When CdAgNaGeSe4 (I-4, no. 82) ([100] axis strained uniaxially by -0.5%) is calculated with LDA, the calculated minimum direct band gap is 0.683 eV.
When ordered Sc0.5Al0.5N (P-4m2, no. 115) (under biaxial strain of -1% in the (110) plane) is calculated with HSE06, the calculated minimum direct band gap is 4.175 eV.
We ran GW (G₀W₀@r2SCAN) on Cd4CsAs3 (P4/mmm, no. 123) and found that its calculated minimum direct band gap is 0.678 eV.
We ran HSE06 on lithium phosphate (I-42m, no. 121) and found that its calculated minimum direct band gap is 8.589 eV. Experiment gives Li3PO4 (γ, Pnma) a band gap of 8.0 eV (single crystal).
When Cs5H3F2 (C2/m) is calculated with r2SCAN+SOC, the calculated minimum direct band gap is 3.257 eV.
We ran B3PW91 on GaIn5P6 (P3m1, no. 156) and found that its calculated minimum direct band gap is 1.616 eV.
When ordered In0.25Ga0.75As0.25P0.75 (R3m, no. 160) is calculated with HSE06, the calculated minimum direct band gap is 1.606 eV.
We ran Hartree-Fock on Sn3Te2I2 (C2/m) and found that its calculated minimum direct band gap is 4.943 eV.
We ran DD-RSH-CAM on AgNaTe (Cmme, no. 67) and found that its calculated minimum direct band gap is 3.087 eV.
We ran LDA on BiNaTe2 (R3m, no. 160) (using the InBiTe2 cell parameters) and found that its calculated minimum direct band gap is 1.341 eV.
When ordered In0.5Ga2.5BN4 (R3m, no. 160) is calculated with r2SCAN+SOC, the calculated minimum direct band gap is 1.246 eV.
We ran PBE0 on Al2Se2Te (I41md, no. 109) (uniaxially strained by -4.5% along [100], zero transverse strain) and found that its calculated minimum direct band gap is 3.827 eV.
We ran LDA on MgSe2 (Pnnm) (on the lattice of MgTe2) and found that its calculated minimum direct band gap is 0.612 eV.
When In2Sc3Y2N7 (R3m, no. 160) ((0001) in-plane biaxial strain of -4.5%, no out-of-plane cell relaxation) is calculated with r²SCAN, the calculated minimum direct band gap is 1.276 eV.
We ran TM on ordered Mg0.25Zn0.75F2 (Immm, no. 71) and found that its calculated minimum direct band gap is 4.165 eV.
We ran HSE06 on Al5InAsSb5 (P3m1, no. 156) (under biaxial strain of +1.5% in the (11-20) plane) and found that its calculated minimum direct band gap is 1.013 eV, its E(ε) − E(0) is 4.763 meV atom⁻¹ and its average in-plane stress (tensile positive) is 1.719 GPa.
We ran HSE06 on Zn2HgCd3Te6 (Cm, no. 8) (under biaxial strain of +3% in the (100) plane) and found that its calculated minimum direct band gap is 1.134 eV, its E(ε) − E(0) is 8.515 meV atom⁻¹ and its average in-plane stress (tensile positive) is 1.342 GPa.
We ran mBJ on ZnMg5O6 (P-6m2, no. 187) (at 2 GPa) and found that its calculated minimum direct band gap is 4.703 eV.
We ran MS-B86bl on AlNaS2 (R-3m, no. 166) and found that its calculated minimum direct band gap is 3.570 eV.
We ran HISS on B-tantalum pentoxide and found that its calculated minimum direct band gap is 5.761 eV. When Ta2O5 (Amm2) is measured, the band gap is 4.0 eV (powder, diffuse reflectance).
We ran HSE06 on ordered Cs1.5K0.5AuAs0.5P0.5 (Pm, no. 6) (under biaxial strain of +1% in the (001) plane) and found that its calculated minimum direct band gap is 1.508 eV.
We ran LDA on barium aluminum tantalate (Pmmm, no. 47) (using the Pb2AlTaO6 cell parameters) and found that its calculated minimum direct band gap is 1.084 eV.
When BeCd3SeTe3 (Pmm2, no. 25) (using the Hg3BeSeTe3 cell parameters) is calculated with ωB97X, the calculated minimum direct band gap is 5.805 eV.
When CaCdAl8O14 (C2) (+1.5% uniaxial strain along [010]) is calculated with HISS, the calculated minimum direct band gap is 6.094 eV.
We ran DD-r2SCANH on GeBiTe3 (R-3, no. 148) and found that its calculated minimum direct band gap is 0.907 eV.
We ran DD-RSH-CAM on AgYSr2F8 (I4/mmm, no. 139) and found that its calculated minimum direct band gap is 9.162 eV.
When silver aluminum telluride (I-42d, no. 122) ([110] axis strained uniaxially by +1.6%) is calculated with r2SCAN+SOC, the calculated minimum direct band gap is 1.510 eV. Experimentally, unstrained AgAlTe2 (I-42d) has a band gap of 2.27 eV.
When LiZn2GaS4 (I-42m) (at 10 GPa) is calculated with r2SCAN0, the calculated minimum direct band gap is 5.098 eV.
We ran r²SCAN on SrBaO2 (I41/amd) and found that its calculated minimum direct band gap is 2.817 eV.
We ran PBEsol on ordered In0.5Ga0.5S (P21/m, no. 11) (under biaxial strain of +0.8% in the (010) plane) and found that its calculated minimum direct band gap is 1.270 eV.
When SbAsS2F2 (Pmn21, no. 31) is calculated with optB88-vdW, the calculated minimum direct band gap is 1.249 eV.
We ran PBEsol on GaAl2BN4 (I-4) and found that its calculated minimum direct band gap is 2.989 eV.